Computed values

With r²SCAN, we obtain for Li2CO3 in C2/m a volume of 8.8 Å³/atom. In the lab, Li2CO3 (C2/c) shows a volume of 9.74 Å³/atom (diffraction).
Calculations on HfZrSSe3 in C2/m with r2SCAN+D3(BJ) yield a volume of 24.6 Å³/atom.
Calculations on InAl4Sb5 in R3m with PET-OMat-S (machine-learned potential) yield a volume of 31.4 Å³/atom.
Calculations on Zr2PbSi in Pmn21 with MACE-MPA-0 (machine-learned potential) yield a volume of 21.4 Å³/atom.
With PET-OMat-S (machine-learned potential), we obtain for Nb3MoCN2 in I4mm a volume of 12.2 Å³/atom.
With PET-OMAD-S+D3(BJ) (machine-learned potential), we obtain for In3GaTeSe3 in P3m1 a volume of 27.6 Å³/atom.
With PBEsol, we obtain for the manganese cobalt germanide MnCoGe2 in C2/m a volume of 13.0 Å³/atom.
Calculations on the lanthanum nickel tin silicide LaNi2SnSi in I4mm with PBE yield a volume of 18.7 Å³/atom.
With PBE, we obtain for CsMn2P2 in I4/mmm a volume of 21.6 Å³/atom. In experiments on it, the volume is 23.87 Å³/atom (diffraction).
Calculations on Ti2Ag in I4/mmm with PBE yield a volume of 17.4 Å³/atom.
Calculations on the thorium cobalt silicide ThCo2Si2 in I4/mmm with MACE-MPA-0 (machine-learned potential) yield a volume of 15.6 Å³/atom.
Calculations on ZrTiO4 in P2/c with PBE yield a volume of 13.1 Å³/atom.
Calculations on Si5C3 in P-43m with PBEsol yield a volume of 12.5 Å³/atom.
Calculations on the strontium titanium zirconium oxide Sr2TiZrO6 in P4/mmm with PBEsol yield a volume of 13.0 Å³/atom.
Calculations on trigonal LiNbO3 with MACE-MPA-0+D3(BJ) (machine-learned potential) yield a volume of 10.8 Å³/atom. When LiNbO3 (R3c) is measured, the volume is 10.62 Å³/atom (300 K, diffraction).
Calculations on Al5GaP2As4 in Cm with PET-OMat-S (machine-learned potential) yield a volume of 22.6 Å³/atom.